formula, space group, case, experiment, method, result
monoclinic In4Se5S, "C2/m, #12", (1 0 0) face, -, r²SCAN+rVV10, surface energy 0.29 J m⁻²
orthorhombic TaPt, "Pmma, #51", (1 0 0) face, -, r²SCAN, work function φ 4.91 eV
SnTe3, P4/mmm, -, -, r²SCAN+rVV10, average volume per atom 31.8 Å3/atom
cubic Ce3ON3, "I-43m, #217", -, -, r²SCAN, average volume per atom 18.7 Å3/atom
orthorhombic TaMoTe3I, "Pmmn, #59", -, -, r²SCAN+rVV10, average volume per atom 26.6 Å3/atom
cubic Ca3PdN, "Pm-3m, #221", -, -, r²SCAN, average volume per atom 21.8 Å3/atom
rhombohedral CaLa2SnO6, "R-3, #148", -, -, "a hybrid's calculation of manganese's light (HSE06 ΔSCF on r²SCAN+U's structure, scaled to measurement)", luminescence energy of divalent manganese 1.98 eV
YIn2Te4, R-3m, (0001) surface, -, r²SCAN+rVV10, work function φ 3.97 eV
Sr16Ti15TeO48, R3m, no spin, -, HSE06, E_form -3.16 eV atom⁻¹
NaBiSe2, I41/amd, -, "NaBiSe2 (NaCl type, disordered cations, Fm-3m): density = 6.4 g/cm³ (powder, pycnometer)", r²SCAN+rVV10, mass per unit volume 6.25 g/cm^3; E_hull (compound itself excluded from the hull) 33 meV/atom; cohesive energy 3.09 eV atom⁻¹
orthorhombic Nb4Rh17Te4, "Amm2, #38", -, -, r²SCAN, mass per unit volume 10.16 g/cm^3; E_hull (compound itself excluded from the hull) 23 meV/atom; cohesive energy 5.60 eV atom⁻¹; DOS at the Fermi level 0.53 per eV per atom
monoclinic AcTe3, "P21/m, #11", (1 0 0) face, -, r²SCAN+rVV10, surface energy 0.39 J m⁻²
trigonal Pt2CuB2, "P-3m1, #164", -, -, r²SCAN, shear modulus G 46 GPa; elastic modulus (E) 125 GPa
trigonal Al14As3P11, "P3, #143", -, -, r²SCAN+rVV10, mass per unit volume 2.67 g/cm^3; E_hull (compound itself excluded from the hull) 8 meV/atom; cohesive energy 4.29 eV atom⁻¹
monoclinic Lu2Hf3N6, "C2/m, #12", -, -, r²SCAN, shear modulus G 139 GPa; elastic modulus (E) 335 GPa
tetragonal Nb12NiSi5, "I422, #97", -, -, r²SCAN, average volume per atom 16.2 Å3/atom